Calculated properties

We ran PBE+D3(BJ)-ATM on KSrCO$_{3}$F (P$\bar{6}$m2, hexagonal) (under uniaxial strain of +4.5% in the [0001] direction, other dimensions fixed) and found that its lowest optical phonon at the zone centre (negative if imaginary) is 71.62 cm⁻¹, its mean electronic relative permittivity is 2.289, its long-wavelength refractive index (mean over directions) is 1.513 and its birefringence (extraordinary less ordinary index) is -0.120. Experimentally, unstrained KSrCO3F (P-6m2) has a size of the birefringence of 0.1049 (at 1064 nm, refractive indices measured at five wavelengths).
We ran GGA-PBE on Sn2CdIn (Fm-3m) and found that its lowest optical phonon at the zone centre (negative if imaginary) is 53.05 cm⁻¹.
We ran MACE-MPA-0 (machine-learned potential) on B4Al2Sb2PN3 (Pm) and found that its lowest optical phonon at the zone centre (negative if imaginary) is 49.67 cm⁻¹.
We ran GGA-PBEsol on antifluorite Mg$_{2}$Pb (under uniaxial strain of +2% in the [110] direction, other dimensions fixed) and found that its lowest optical phonon at the zone centre (negative if imaginary) is 162.4 cm⁻¹.
We ran GGA-PBE on CaGa$_{2}$As$_{2}$ (R$\bar{3}$m, rhombohedral) (uniaxial strain ∥ [11$\bar{2}$0]: -2%) and found that its lowest optical phonon at the zone centre (negative if imaginary) is 70.39 cm⁻¹.
When hexagonal close-packed Li is calculated with MEAM (force field), the lowest optical phonon at the zone centre (negative if imaginary) is 128.8 cm⁻¹.
We ran PET-OMAD-S+D3(BJ) (machine-learned potential) on CuScCl$_{4}$ (P2/m, monoclinic) and found that its lowest optical phonon at the zone centre (negative if imaginary) is -63.68 cm⁻¹.
We ran GGA-PBE on CdHgSTe (R3m, rhombohedral) and found that its lowest optical phonon at the zone centre (negative if imaginary) is 22.90 cm⁻¹.
When Si-II is calculated with GGA-PBEsol, the lowest optical phonon at the zone centre (negative if imaginary) is 128.5 cm⁻¹.
We ran PET-OMat-S (machine-learned potential) on CSi$_{3}$ (P3m1, trigonal) and found that its lowest optical phonon at the zone centre (negative if imaginary) is 158.5 cm⁻¹.
We ran MACE-MPA-0 (machine-learned potential) on Nb$_{2}$C (P$\bar{3}$m1, trigonal) (+2.4% biaxial strain parallel to (0001), zero out-of-plane strain) and found that its lowest optical phonon at the zone centre (negative if imaginary) is 139.2 cm⁻¹.
When CoAuSn$_{8}$ (C222, orthorhombic) is calculated with MACE-MPA-0 (machine-learned potential), the lowest optical phonon at the zone centre (negative if imaginary) is 39.76 cm⁻¹.
When ScAlO3 (R3m) is calculated with GGA-PBE, the lowest optical phonon at the zone centre (negative if imaginary) is 201.4 cm⁻¹.
When MgZnO$_{2}$ (Cm, monoclinic) (6 GPa) is calculated with MACE-MPA-0 (machine-learned potential), the lowest optical phonon at the zone centre (negative if imaginary) is 106.1 cm⁻¹.
We ran GGA-PBEsol on Ga2CuIn (P4/mmm) and found that its lowest optical phonon at the zone centre (negative if imaginary) is -64.92 cm⁻¹.
When rhombohedral LaAlO$_{3}$ (+3% biaxial strain parallel to (11$\bar{2}$0), zero out-of-plane strain) is calculated with GGA-PBEsol, the lowest optical phonon at the zone centre (negative if imaginary) is -58.80 cm⁻¹, the mean electronic relative permittivity is 4.741 and the long-wavelength refractive index (mean over directions) is 2.178. In experiments on unstrained LaAlO3 (R-3c), the refractive index is 2 (single crystal, at 611 nm). In experiments on unstrained LaAlO3 (perovskite, R-3c), the electronic permittivity is 4.51 (single crystal, FTIR reflectivity with factorized TO-LO fit).